DFT results

| Formula | Space group | Case | Method | Remark | Result | lab value |
|---|---|---|---|---|---|---|
| L12 Pd$_{3}$Ti | - | +1.6% uniaxial strain along [001] | MEAM (force field) | - | strain-induced change in total energy 0.901 meV/atom; uniaxial tensile stress (negative in compression) 1.251 GPa | - |
| trigonal CNTaTi | P3m1 | - | PBEsol | - | Debye temperature (elastic) 606.5 K | - |
| Ga2AlN3 | I-4m2 | - | PBE | - | theoretical smallest direct gap 2.451 eV | Ga2AlN3 (alloy, P63mc): band gap 4.09 eV (film, photoluminescence peak) |
| zinc-blende GaP | F-43m | at 1 GPa | LDA+SOC | - | theoretical smallest direct gap 1.823 eV | GaP (zincblende, F-43m) at ambient pressure: smallest direct gap 2.78 eV (300 K) |
| trigonal Al$_{2}$InN$_{3}$ | P3m1 | - | PBE | - | volume 12.4 Å³/atom | - |
| 15R-SiC | R3m | - | PBE+D3(BJ) | - | theoretical smallest direct gap 3.309 eV | SiC (3C, F-43m): smallest direct gap 6.0 eV (298 K) |
| TiVGe2 | P4/mmm | - | LDA | - | softest optical mode frequency at q = 0 (negative if unstable) 88.40 cm-1 | - |
| cubic ordered Mg$_{0.25}$Zn$_{0.75}$O | P$\bar{4}$3m | - | PBE+D3(BJ) | - | volume 12.0 Å³/atom | - |
| WMoNSi | Pmm2 | - | SevenNet-0 (machine-learned potential) | - | incompressibility 263 GPa | - |
| rock-salt SrTe | - | +1.2% biaxial strain in the (110) plane | SevenNet-0 (machine-learned potential) | - | volume 38.6 Å³/atom | - |
| zinc-blende AlAs | - | -0.75% biaxial strain in the (001) plane | r²SCAN | - | volume 22.7 Å³/atom | unstrained AlAs (F-43m): volume 22.67 Å³/atom (diffraction) |
| trigonal ordered In$_{0.5}$Ga$_{0.5}$N | P3m1 | - | PBE | - | formation energy from the elements -0.23 eV/atom | - |
| rock-salt SY | Fm$\bar{3}$m | at 1.5 GPa | PBEsol | - | elastic tensor component C$_{44}$ 25.24 GPa; isotropic Poisson ratio (VRH) 0.298; aggregate compressional wave velocity V$_{P}$ 5.983 km/s; S-wave velocity of the polycrystalline material 3.209 km/s; Debye temperature (elastic) 392.8 K | SY (Fm-3m) at ambient pressure: C44 30 GPa, Debye temperature 358 K (single crystal, calorimetric, low-temperature specific heat); SY (NaCl type, Fm-3m) at ambient pressure: Poisson's ratio 0.284 (polycrystal), longitudinal speed of sound 5794 m/s (polycrystal), transverse speed of sound 3181 m/s (polycrystal) |
| hexagonal MoN$_{4}$Zr$_{3}$ | P$\bar{6}$m2 | - | r²SCAN | - | incompressibility 273 GPa | - |
| fluorite-type Cl$_{2}$Sr | Fm$\bar{3}$m | - | LDA | - | volume 26.3 Å³/atom | volume 28.30 Å³/atom (diffraction) |
| tetragonal Cu$_{2}$PtRh | P4mm | - | PBEsol | - | softest optical mode frequency at q = 0 (negative if unstable) 114.4 cm-1; ρ$_{ph}$(300 K) in the ab plane 12.66 μΩ-cm; phonon-limited resistivity along the c axis at room temperature 17.49 μΩ-cm; electron-phonon coupling parameter 0.311; electron mean free path (EMFP) at room temperature 6.304 nm | - |
| cubic AlB$_{3}$N$_{4}$ | P$\bar{4}$3m | - | PET-OMAD-S (machine-learned potential) | - | volume 7.0 Å³/atom | - |
| tetragonal AlAs$_{2}$B | P$\bar{4}$m2 | - | PBE | - | theoretical band gap E$_{g}$ 0.62 eV | - |
| monoclinic Al$_{5}$Co | P2/m | - | PBEsol | - | average nearest-neighbor distance at the 12-coordinate Co site 2.675 Å | - |
| LiGa2 | Fm-3m | on the lattice of AuGa2 | PBEsol | - | average nearest-neighbor distance 2.635 Å; average nearest-neighbor distance at the 8-coordinate Li site 2.635 Å | - |
| tetragonal AlBP$_{2}$ | P$\bar{4}$m2 | -2.25% biaxial strain in the (110) plane, other dimensions held | PBEsol | without LO-TO splitting | highest optical phonon frequency at Γ 694 cm-1 | - |
| cubic AlSb | - | +3% uniaxial strain along [110] | HSE06 | - | theoretical band gap E$_{g}$ 1.53 eV | unstrained AlSb (sphalerite, F-43m): band gap 1.6 eV (298 K) |
| cubic SiW | Pm$\bar{3}$m | - | PBE | - | volume 14.2 Å³/atom | - |
| 4H diamond (C) | P63/mmc | - | PBEsol | - | elastic tensor component C$_{33}$ 1279 GPa; elastic tensor component C$_{44}$ 479.4 GPa; isotropic Poisson ratio (VRH) 0.078; empirically estimated Vickers hardness 80.05 GPa; aggregate compressional wave velocity V$_{P}$ 18.08 km/s; S-wave velocity of the polycrystalline material 12.23 km/s | C (diamond, Fd-3m): Poisson's ratio 0.07 (indenter), microindentation hardness 10060 kgf/mm², longitudinal speed of sound 18.1 km/s (298 K), transverse speed of sound 12300 m/s |